Calculated properties

rev-vdW-DF2 run on CdGeP2 chalcopyrite, Te dopant on a P site, site fraction 1/16 finished: calculated widest gap near the Fermi level = 0.568 eV, calculated gap between filled and empty levels = 0.000 eV; vs measured: undoped CdGeP2 (I-42d): band gap 1.8 eV
r2SCAN+SOC run on ZrInSn (Cmcm, #63) finished: density of states within about 0.4 eV of the Fermi level = 0.459 states/eV per atom
GGA-PBEsol run on Na4MgSi2Se6 (C2, #5), P dopant on a Si site, site fraction 1/4 finished: substitution energy = 1.77 eV
LDA run on TlPbBr3 (110) (Cmcm, #63), 12.4 Å slab finished: electron affinity = 3.87 eV
GGA-PBEsol run on Cu2InGaSe2Te2 (100) (C2, #5), 8.8 Å slab finished: calculated band gap = 0.74 eV
HSE run on tolovkite (IrSbS), (001) face, 12.1 Å slab finished: ionization energy = 5.33 eV
r2SCAN+SOC run on SrPt2ZnIn (I-4m2), neutral Pt-on-In antisite, 25-atom cell, from the pure elements (remark: doubtful: it includes the strain energy of another functional's geometry) finished: formation energy = 0.75 eV
B1WC run on post-perovskite MgGeO3, Ti dopant on a Mg site, site fraction 1/6 (remark: doubtful: the moment doesn't fit the electron count, so bands are partly filled on this k-mesh) finished: calculated widest gap near the Fermi level = 3.446 eV, calculated gap between filled and empty levels = 0.000 eV, net spin moment of the cell = 1.75 μB, largest spin moment on one atom = 1.405 μB; vs measured: undoped MgGeO3 (Pbca): optical gap 5.68 eV (polycrystal, 295 K, diffuse reflectance)
GGA-PBEsol run on MnFeAl4 (P4/mmm, #123) (remark: without LO-TO splitting) finished: highest zone-center phonon frequency = 452 cm-1
r²SCAN run on CdO, (101) surface slab, thickness ≈ 10 Å, Zn substituted for the outermost Cd finished: ionization energy = 5.90 eV
HSE run on CsNa5As2 (P3m1) finished: calculated band gap = 0.39 eV
PBEsol+D3(BJ) run on ordered Cs0.4Li0.6Br (010) (C2/m, #12), 4.3 Å slab finished: electron affinity = 1.88 eV
WC run on SrPdP (Amm2, #38) (remark: doubtful: it includes the strain energy of another functional's geometry) finished: formation energy = -1.09 eV/atom
r²SCAN run on Bi2In2Sb2Te9, Mg dopant on a Bi site in a sheet, site fraction 1/4 (remark: doubtful: it includes the strain energy of another functional's geometry) finished: substitution energy = -0.85 eV
r²SCAN run on TiCoAl2, (11-20) surface slab, film thickness ~8 Å, plane indexed on the ordered lattice, Ga replacing the outermost Al atoms (remark: doubtful: the run may have ended in a false, metastable or unconverged electronic or spin state) finished: density of states within about 0.2 eV of the Fermi level = 0.684 states/eV per atom, spin polarisation near the Fermi level = -5.14 %, largest spin moment on one atom = 1.661 μB
r²SCAN run on Pt2BiTe3 (P-3m1, #164), Sb dopant on a Bi site, site fraction 1/6 finished: substitution energy = -0.08 eV
r²SCAN run on PtPd8 (I4/mmm) finished: volume = 14.9 Å³/atom
TASK run on NiS6F2 (C2/m, #12), nanosheet, 1 layer thick (remark: not the ground state) finished: largest spin moment on one atom = 1.665 μB
GGA-PBEsol run on SrCa2Ir (Cmcm), (001) surface, 13.8 Å film finished: density of states within about 0.2 eV of the Fermi level = 0.472 states/eV per atom
r²SCAN run on Ag2NiGaF8 (010) (Cmmm, #65), 11.1 Å slab finished: work function = 7.34 eV
GGA-PBEsol run on Ti2WSi2 (P4/mbm, #127) finished: elastic constant C44 = 145.2 GPa, Poisson's ratio (Hill average) = 0.231, longitudinal speed of sound in a polycrystal = 6.835 km/s, transverse speed of sound in a polycrystal = 4.040 km/s, elastic Debye temperature = 547.5 K
r²SCAN run on Ti4Pd (001) (I4/mmm, #139), 8.5 Å slab finished: mean distance to the nearest neighbour = 2.743 Å, distance between the film's outermost nuclei = 6.636 Å, shortest distance between two atoms = 2.735 Å
PET-OMat-S (machine-learned potential) run on YTi2Co2 (I4/mmm, #139), Ni dopant on a Co site, site fraction 1/10 finished: substitution energy = -0.11 eV
v2-sregTM run on Ag3Cu2Al3 (P3m1, #156), neutral Al-on-Cu antisite defect (next to 3 Ag and 9 Cu), 32-atom host supercell finished: density of states within about 0.4 eV of the Fermi level = 0.308 states/eV per atom
HSE run on CaY2O4 (Cmcm, #63) finished: calculated widest gap near the Fermi level = 4.767 eV, calculated gap between filled and empty levels = 4.767 eV
SG4 run on Hf2MoRu (P4/mmm, #123) finished: density of states within about 0.4 eV of the Fermi level = 0.856 states/eV per atom
HSE12s run on NiV2Se6 (C2/m), S substituting for Se (site 2 of 3), 1 in 18 finished: density of states within about 0.4 eV of the Fermi level = 0.152 states/eV per atom
GGA-PBEsol run on CaPd2GeSi (I4mm, #107) finished: density of states within about 0.4 eV of the Fermi level = 0.516 states/eV per atom
vdW-DF2 run on LiSnBr3 (Cmc2_1, #36), nanosheet, 1 layer thick finished: electron affinity = 4.42 eV
HISS+SOC run on RuSbAs (010) (P2_1/c, #14), 12.8 Å slab finished: calculated smallest direct gap = 0.880 eV
PET-OMat-S (machine-learned potential) run on BaPd2PAs (I4/mmm, #139), neutral P vacancy defect, relative to the pure elements, supercell of 30 atoms finished: formation energy = 0.99 eV
HSE run on HfTi3Mo4C8 (P2/m, #10), neutral C vacancy defect (site 1 of 3), 32-atom host supercell finished: density of states within about 0.4 eV of the Fermi level = 0.256 states/eV per atom